Calculated properties

With PBEsol, we obtain for wurtzite AlN (P63mc) (-0.5% uniaxial strain along [1-100]) (remark: without LO-TO splitting) a top optical phonon of 717 cm⁻¹. In the lab, AlN (F-43m) shows a highest zone-centre phonon of 646 cm⁻¹ (film, infrared spectroscopic ellipsometry).
Calculations on tetragonal InBAs2 (P-4m2, no. 115) with PET-OMAD-S (machine-learned potential) yield a volume of 20.1 Å³ per atom.
With SevenNet-l3i5+D3(BJ) (machine-learned potential), we obtain for orthorhombic Ba2SrTi3O9 (Pmm2, no. 25) (remark: without LO-TO splitting) a top optical phonon of 736 cm⁻¹.
Calculations on α-Si3N4 (+1% biaxial strain in the (0001) plane) with PBE yield a volume of 10.8 Å³ per atom. Experimentally, unstrained Si3N4 (P31c) has a volume of 10.49 Å³/atom (diffraction).
With HSE06, we obtain for Al5PAs4 (I-4m2) (on the lattice of Ga5PAs4) a calculated smallest direct gap of 2.311 eV.
With HSE06, we obtain for a sheet of WMoS4 (-1.5% uniaxial strain along a shortest lattice vector) an electron affinity of 3.91 eV.
Calculations on orthorhombic TaWN2 (Pmm2, no. 25) with LDA yield a calculated band gap of 0.00 eV.
Calculations on olivine-type Mg2SnS4 (-1.2% uniaxial strain along [010]) with MACE-MPA-0 (machine-learned potential) yield an energy relative to the unstrained cell of 0.663 meV/atom and a uniaxial stress, positive in tension of -0.798 GPa.
With PBEsol, we obtain for tetragonal ordered Ge0.75Si0.25 (P-4m2, no. 115) a volume of 22.0 Å³ per atom.
Calculations on tetragonal GeSb2Te4 (I-4m2, no. 119) with PBEsol yield a lattice constant a of 6.002 Å, a lattice constant c of 11.85 Å, a density of 6.431 g/cm³ and a mean distance to the nearest neighbour of 2.961 Å. In experiments on GeSb2Te4 (stable, layered, R-3m), the density is 6.467 g/cm³ (calculated from lattice parameters).
With r2SCAN, we obtain for MnNi (P-6m2) (remark: not the ground state; doubtful) a density of 9.102 g/cm³, a mean distance to the nearest neighbour of 2.437 Å, a lattice constant a of 2.437 Å, a lattice constant c of 4.031 Å and a mean distance from the Ni site to its 12 nearest neighbours of 2.447 Å.
With PBE, we obtain for tetragonal K2OsCl5Br (I4mm, no. 107) (+3% biaxial strain in the (001) plane) a density of states within about 0.2 eV of the Fermi level of 0.645 states/eV per atom, a spin polarisation near the Fermi level of -99.97 %, a largest spin moment on one atom of 1.457 μB, an energy relative to the unstrained cell of 2.202 meV/atom and a mean in-plane stress, positive in tension of 0.417 GPa.